First-principles data

Ba3SrNb2O9 in P-3m1
functional: PBE0@PBE
theoretical largest gap near EF: 5.574 eV
theoretical energy separation between the highest filled and lowest empty states: 5.574 eV

Y2CoAgSb2 in R3m, Pt_{Ag}, 14.3% Pt substitution
functional: PBEsol
remark: doubtful
theoretical largest gap near EF: 0.524 eV

CdHgZn2S4 in P3m1, neutral Cd_{Zn} (site 1 of 2), +2.4% biaxial strain in the (0001) plane, 32-atom supercell
functional: AM05
theoretical largest gap near EF: 0.976 eV
theoretical energy separation between the highest filled and lowest empty states: 0.976 eV

GaAl3PAs3 in R3m, neutral v_{As} (site 2 of 3), 32-site supercell
functional: PBEsol
theoretical largest gap near EF: 0.356 eV
theoretical energy separation between the highest filled and lowest empty states: 0.000 eV

W3MoS8 in Pmm2
functional: r2SCAN+rVV10
theoretical largest gap near EF: 0.905 eV
theoretical energy separation between the highest filled and lowest empty states: 0.905 eV
expt.: Mo0.25W0.75S2 (alloy, P63/mmc): band gap = 2.27 eV (1 layer, 300 K, scanning tunnelling spectroscopy)

TaNb2BiO10 in Amm2, Sn substituting for Nb (site 1 of 2), 1 in 4
functional: LDA
remark: doubtful: the moment doesn't fit the electron count, so bands are partly filled on this k-mesh
theoretical largest gap near EF: 1.234 eV
theoretical energy separation between the highest filled and lowest empty states: 0.000 eV

rhombohedral LaOF, neutral v_{La}, 24-site supercell
functional: WC
theoretical largest gap near EF: 4.286 eV
theoretical energy separation between the highest filled and lowest empty states: 0.304 eV

GeSi2O6 in C2, Bi substituting for Si, 1 in 8
functional: HSE06@PBE
theoretical largest gap near EF: 3.877 eV
theoretical energy separation between the highest filled and lowest empty states: 1.542 eV
net spin magnetization integrated over the cell: 1 μ_B
largest single-site spin moment (m_max): 0.204 μ_B

β-GaS in P63/mmc
functional: HSE06
theoretical largest gap near EF: 2.346 eV
theoretical energy separation between the highest filled and lowest empty states: 2.346 eV
expt.: band gap = 2.53 eV

Rb3Cr2Cl9 in P63/mmc, Br_{Cl} (4-fold site), substitution level 1/18
functional: LDA
theoretical largest gap near EF: 1.255 eV
theoretical energy separation between the highest filled and lowest empty states: 1.255 eV

ordered Sn0.1Si0.4Ge0.5 in I-4, B_{Si}, 25% B substitution
functional: LDA
theoretical largest gap near EF: 0.234 eV
theoretical energy separation between the highest filled and lowest empty states: 0.000 eV

AgBiMo2O8 in I-4
functional: PBE0
theoretical largest gap near EF: 4.083 eV
theoretical energy separation between the highest filled and lowest empty states: 4.083 eV

TiSi4C5 in R3m, N substituting for C (site 2 of 5), 1 in 20
functional: PBE
theoretical largest gap near EF: 1.213 eV
theoretical energy separation between the highest filled and lowest empty states: 0.000 eV

ordered Hf0.5Zr0.5O2 in Pmmn
functional: PBE
theoretical largest gap near EF: 4.321 eV
theoretical energy separation between the highest filled and lowest empty states: 4.321 eV

scheelite SrWO4 in I41/a
functional: HSE06
theoretical largest gap near EF: 5.858 eV
theoretical energy separation between the highest filled and lowest empty states: 5.858 eV

BaSrTi2O6 in P4mm, Hf_{Ti} (6-fold site), substitution level 1/6
functional: RPBE
theoretical largest gap near EF: 1.850 eV
theoretical energy separation between the highest filled and lowest empty states: 1.850 eV
expt.: Ba0.5Sr0.5TiO3 (alloy, Pm-3m): optical gap = 3.05 eV (film, spin-coated at 5500 rpm on Si, annealed at 850 C, Tauc plot from reflectance)

zinc-blende SiC
functional: HSE06@PBE
theoretical largest gap near EF: 2.258 eV
theoretical energy separation between the highest filled and lowest empty states: 2.258 eV
expt.: band gap = 2.2 eV (β (cubic, diamond-type))

K3ClI2 in C2/m, neutral O_{i}, 24-atom supercell, +2.4% in-plane biaxial strain, (11-20)-oriented in the ordered crystal's frame
functional: HSE06@PBE
theoretical largest gap near EF: 3.669 eV
theoretical energy separation between the highest filled and lowest empty states: 3.669 eV

HfTi3O8 in C222
functional: HSE06
theoretical largest gap near EF: 3.831 eV
theoretical energy separation between the highest filled and lowest empty states: 3.831 eV

K2MgH4 in I4/mmm, Sr substituting for K, under +3.6% of biaxial strain in the (001) plane, 1 in 18
functional: PBEsol
theoretical largest gap near EF: 3.104 eV
theoretical energy separation between the highest filled and lowest empty states: 0.000 eV

TlInP2S7 in C2, neutral S_{i}, 33-site supercell
functional: HSE03
remark: doubtful: the step to a band edge, which was taken from another method's bands, may not hold here
theoretical largest gap near EF: 2.638 eV
theoretical energy separation between the highest filled and lowest empty states: 2.638 eV

ordered MoSe0.5Te1.5 in P3m1
functional: r2SCAN+rVV10
theoretical largest gap near EF: 0.728 eV
theoretical energy separation between the highest filled and lowest empty states: 0.728 eV

SiC7 in P-42m, neutral H interstitial, under +0.8% of biaxial strain in the (001) plane, 32-atom cell
functional: HSE06
remark: doubtful
theoretical largest gap near EF: 1.490 eV

Mg2InGa3O8 in R-3m, neutral O interstitial, 28-atom cell
functional: r²SCAN
theoretical largest gap near EF: 3.019 eV
theoretical energy separation between the highest filled and lowest empty states: 3.019 eV

AlB2P3 in Cmc21, neutral P_{B}, 72-site supercell
functional: SCAN
theoretical largest gap near EF: 0.845 eV
theoretical energy separation between the highest filled and lowest empty states: 0.000 eV

InGaAlP3 in Cm, neutral In-on-P antisite (next to 2 Al, 1 Ga and 1 In), under +1.6% of biaxial strain in the (100) plane (on the ordered crystal's own axes), 36-atom cell
functional: PBEsol
remark: doubtful: the moment doesn't fit the electron count, so bands are partly filled on this k-mesh
theoretical largest gap near EF: 0.339 eV
theoretical energy separation between the highest filled and lowest empty states: 0.000 eV

WSeTe, 2D sheet
functional: r²SCAN
theoretical largest gap near EF: 1.551 eV
theoretical energy separation between the highest filled and lowest empty states: 1.551 eV

ordered In0.5Al0.5P in Pmc21
functional: PBE0@PBE
theoretical largest gap near EF: 2.837 eV
theoretical energy separation between the highest filled and lowest empty states: 2.837 eV
expt.: In0.5Al0.5P (zincblende random alloy, F-43m): smallest direct gap = 2.6 eV (film, low-temperature optical absorption)

ordered W0.75Mo0.25Se2 in P-6m2, neutral v_{Se} (site 2 of 4), 36-site supercell
functional: vdW-DF-cx
theoretical largest gap near EF: 0.667 eV
theoretical energy separation between the highest filled and lowest empty states: 0.667 eV

Ge5Si in P21, neutral Ge_{Si}, 24-site supercell
functional: HSE03
theoretical largest gap near EF: 0.772 eV
theoretical energy separation between the highest filled and lowest empty states: 0.772 eV

Föppl-structure LiO, F_{O}, substitution level 1/16
functional: r²SCAN
theoretical largest gap near EF: 1.957 eV
theoretical energy separation between the highest filled and lowest empty states: 0.721 eV
expt.: undoped LiO (P63/mmc): optical gap = 3.0 eV (powder, 295 K, UV/Vis diffuse reflectance)

ordered Cd0.5Zn0.5Se in R3m
functional: PBE
theoretical largest gap near EF: 0.600 eV
theoretical energy separation between the highest filled and lowest empty states: 0.600 eV
expt.: Cd0.5Zn0.5Se (alloy, F-43m): band gap = 2.1 eV (experimental value quoted from Adachi's 2009 compilation)